First-principles data

PET-MAD-S 1.6+D3(BJ) (machine-learned potential) gives Sn2SSe3 (space group P-3m1) (P-3m1 ordered phase, 12% dissimilar pairs) an energy relative to the P3m1 ordering of 0.735 meV atom⁻¹. DFT (PBEsol) predicts that zinc-blende AlP (space group F-43m) (+2% biaxial strain in the (001) plane) has a volume of 21 A^3/atom. DFT (PBEsol) predicts that NbW2Mo2 (space group Fmm2) (ε_biax = -0.75% in the (001) plane) has a density of electronic states g(E) within roughly 0.2 eV on either side of the Fermi level of 0.474 states/eV per atom, a total energy per atom referenced to zero strain of 2.770 meV atom⁻¹ and an average in-plane normal stress (+ tensile, − compressive) of -3.493 GPa. r²SCAN+rVV10 predicts that Ni3Si (space group Pm-3m) has a K0 of 242 GPa. DFT (PBEsol) predicts that Cd7HgSe8 (space group Cm) has a me* of 0.04 m₀. r2SCAN meta-GGA gives CoPt3Ge2Si2 (space group P4mm) (remark: doubtful: it includes the strain energy of another functional's geometry) an E_form of -0.3 eV per atom. rev-vdW-DF2 predicts that SnWS2Se2 (space group P2/m) (at 4 GPa) has an a of 5.396 Å, a unit-cell parameter b of 3.420 Å, a unit-cell edge length c of 6.728 Å, a calculated density of 7.034 g/cm³, a nearest-neighbor distance averaged over all atoms of 2.489 Å and a minimum first-shell distance around S of 2.428 Å. DFT (PBE) predicts that CdMg4S4Te (space group R3m) has a directionally averaged hole effective mass (harmonic mean) of 0.462 m₀. r2SCAN meta-GGA predicts that Hf2ZrSnO8 (space group Pmm2) has a me* of 0.47 m₀. DFT (PBEsol) gives Pb3O4 (space group P42/mbc) (+1% uniaxial strain along [100]) a directionally averaged hole effective mass (harmonic mean) of 1.082 m₀, a total energy per atom referenced to zero strain of 0.001 meV atom⁻¹ and an applied uniaxial stress (σ > 0 for tension) of 0.005 GPa. DFT (PBE) gives PdFe2 (space group P63/mmc) a net spin moment of 2.0 μB/atom. RPBE predicts that SnZnTe2 (space group R-3m) has a K0 of 47 GPa. DFT-LDA gives MgS (space group P63mc) (+2% biaxial strain in the (0001) plane) a volume of 23 A^3/atom. Measurements on unstrained MgS (Fm-3m) find a volume of 17.61 Å³/atom (diffraction). SCAN predicts that fct FePt (ε_biax = +0.5% in the (001) plane) has a density of electronic states g(E) within roughly 0.2 eV on either side of the Fermi level of 0.593 states/eV per atom, a mean magnitude of the group velocity on the Fermi surface of 5.559 10⁵ m/s, a spin polarisation in the vicinity of the Fermi level of -53.97 %, a highest spin magnetic moment among all atomic sites of 3.232 Bohr magnetons, a total energy per atom referenced to zero strain of 0.553 meV atom⁻¹ and an average in-plane normal stress (+ tensile, − compressive) of 1.721 GPa. Measurements on FePt (P4/mmm) find an ordered moment of 2.8 μB (for Fe, by neutron diffraction, on a bulk sample). DFT-LDA gives FeSe (space group Cmme) (ε_biax = -1.2% in the (001) plane) a density of electronic states g(E) within roughly 0.4 eV on either side of the Fermi level of 0.601 states/eV per atom, a highest spin magnetic moment among all atomic sites of 1.601 Bohr magnetons, a total energy per atom referenced to zero strain of 2.320 meV atom⁻¹ and an average in-plane normal stress (+ tensile, − compressive) of -1.754 GPa. DFT (PBE) gives La2O3 (space group Ia-3) (at the lattice parameters of Gd2O3) a theoretical minimum direct band gap of 3.707 eV. As measured, La2O3 (C-form, Ia-3) has an optical gap of 5.6 eV (film, onset of strong absorption, UV absorption edge). DFT (PBE) gives CdIn2Se4 (space group Aem2) (remark: doubtful) a directionally averaged hole effective mass (harmonic mean) of 0.625 m₀. r²SCAN+rVV10+SOC gives WMoTe4 (space group Pm) a density of electronic states g(E) within roughly 0.4 eV on either side of the Fermi level of 0.276 states/eV per atom. DFT (PBE) gives CsMn2P2 (space group I4/mmm) (-2.25% biaxial strain in the (110) plane) a density of electronic states g(E) within roughly 0.2 eV on either side of the Fermi level of 0.648 states/eV per atom, a spin polarisation in the vicinity of the Fermi level of -66.50 %, a highest spin magnetic moment among all atomic sites of 1.866 Bohr magnetons, a total energy per atom referenced to zero strain of 8.800 meV atom⁻¹ and an average in-plane normal stress (+ tensile, − compressive) of -2.951 GPa. In the lab, CsMn2P2 (I4/mmm) shows an ordered moment of 2.94 μB (for Mn, at 3.5 K, by neutron diffraction, on a powder). MACE-MPA-0 (machine-learned potential) predicts that Sc3YN (space group Pm-3m) has a lowest ω_opt(Γ) (< 0 if imaginary) of -114.6 cm⁻¹. DFT (PBE) gives FeCoB2 (space group Amm2) a density of electronic states g(E) within roughly 0.2 eV on either side of the Fermi level of 0.627 states/eV per atom, a mean magnitude of the group velocity on the Fermi surface of 2.053 10⁵ m/s, a spin polarisation in the vicinity of the Fermi level of -29.72 % and a highest spin magnetic moment among all atomic sites of 0.973 Bohr magnetons. r2SCAN meta-GGA predicts that a 2D sheet of SnHgSeTe has a theoretical bandgap of 1.3 eV. DFT (PBEsol) predicts that calcite CaCO3 (space group R-3c) has a me* of 1.79 m₀. DFT (PBE) gives nitratine (NaNO3) (space group R-3c) (remark: doubtful) a directionally averaged hole effective mass (harmonic mean) of 7.078 m₀. r2SCAN meta-GGA predicts that BaZrO3 (space group I4/mcm) (under uniaxial strain of -1.5% in the [001] direction) (remark: doubtful) has a directionally averaged hole effective mass (harmonic mean) of 1.296 m₀. SevenNet-0+D3(BJ) (machine-learned potential) predicts that Sr2TiHfO6 (space group I4/m) (remark: without LO-TO splitting) has a highest-frequency Γ mode without LO–TO splitting of 811 cm⁻¹. r²SCAN+D3(BJ) gives InBAsBi (space group R3m) an E_form of 0.2 eV per atom. r2SCAN meta-GGA gives beta-quartz SiO2 a theoretical bandgap of 6.2 eV. As measured, SiO2 (phase not stated) has a band gap of 9.0 eV (300 K). DFT (PBEsol) predicts that L12 ScPd3 (space group Pm-3m) has a theoretical bandgap of 0.0 eV. DFT-LDA gives Ga3AlSb4 (space group P-4m2) a theoretical bandgap of 0.4 eV. PBE+D3(BJ) predicts that AsTaF8 (space group Cmmm) (under 0.5 GPa pressure) has a volume of 15 A^3/atom. rVV10 predicts that Sc2Ge2Te5 (space group P-3m1) has an a of 4.234 Å, a unit-cell edge length c of 17.25 Å, a calculated density of 5.413 g/cm³ and a nearest-neighbor distance averaged over all atoms of 2.957 Å.